Formula	Space group	Case	Functional	Remark	Volume [Å^3/atom]	experiment
Na2ThSb2	P-3m1	-	MACE-MPA-0 (machine-learned potential)	-	31.9	-
In2B2PAs3	Cm	-1.5% biaxial strain parallel to (010)	GAM	-	19.9	-
ZnRhTe	F-43m	+2.4% biaxial strain parallel to (110)	r²SCAN	-	19.4	-
Y4PSe2Te	P2/m	-	WC	-	24.2	-
RbN3	R-3m	-	rMS-RPBEl	-	26.8	-
RuCu7	Fm-3m	-	PET-OMat-S (machine-learned potential)	-	12.2	-
Mn2CoSn3	Cmmm	-	GGA-PBEsol	-	17.5	-
LaCoH6	R-3m	-	PET-OMat-S (machine-learned potential)	-	8.4	-
RhSn4	P3_121	under an applied pressure of 1 GPa	r²SCAN	-	23.1	-
CdHg4SeTe4	Imm2	-3% biaxial strain in the (001) plane	Stillinger-Weber (force field)	-	31.7	-
Zr4Pt4SiGe3	Pm	-	r2SCAN+SOC	-	16.9	-
Cd5ZnSe5Te	Pmm2	-	LDA	-	27.5	-
BaCrF6	Fm-3m	spins parallel	r²SCAN	-	21.4	BaCrF6 (R-3m): volume 13.83 Å³/atom (diffraction)
Be2Zn3S5	R3m	-	SevenNet-0 (machine-learned potential)	-	17.9	-
In4GaAlN3As3	Cm	under an applied pressure of 15 GPa	r²SCAN	doubtful: the cell's symmetry or starting geometry may have kept it from a lower structure	16.2	-
YGa3N4	Pmm2	-	GFN1-xTB (tight binding)	-	12.1	-
AuIn2	Fm-3m	+1.5% axial strain in the [111] direction	r²SCAN	-	23.8	unstrained AuIn2 (Fm-3m): volume 22.91 Å³/atom (diffraction)
ScIn2Ga2N5	Imm2	-	GGA-PBEsol	-	13.5	-
WAs	Cmcm	+1.5% biaxial strain parallel to (001)	GGA-PBEsol	-	15.8	-
K2MgCoH6	P-3m1	under an applied pressure of 5 GPa	GGA-PBEsol	-	11.6	-
NbP2	C2/m	-	HSE03	-	15.8	-
Rb2SiH6	Fm-3m	-2% biaxial strain parallel to (111)	HSE06	-	14.6	-
La2Pt4InCd3	P-4m2	-	GGA-PBEsol	-	21.6	-
LT-TiPtGe	-	+1.5% axial strain in the [110] direction	PET-MAD-S 1.6 (machine-learned potential)	-	17.6	-
Ba2Sr2Sb2O	I4/mmm	-	GGA-PBEsol	-	32.1	-
Cd2HgZnSe4	Ima2	-	PET-OMat-S (machine-learned potential)	-	28.5	-
C18H8N4O2	C2/m	at 6 GPa	rVV10	-	8.1	C18H8N4O2 (C2/m) at ambient pressure: volume 10.04 Å³/atom (296 K, diffraction)
Ti3MoGe2	P-3m1	-	r²SCAN	-	15.4	-
Hf2Ti2NbN5	R-3m	-	GGA-PBEsol	-	10.4	-
bcc W	-	-1.5% axial strain in the [110] direction	TM	-	15.8	unstrained W (Im-3m): volume 15.85 Å³/atom (298 K, diffraction)
WPd2Pt	I4/mmm	+3% biaxial strain in the (001) plane	r²SCAN	-	15.4	-
SrAgSn	P-62m	-	HSE12s	-	27.3	-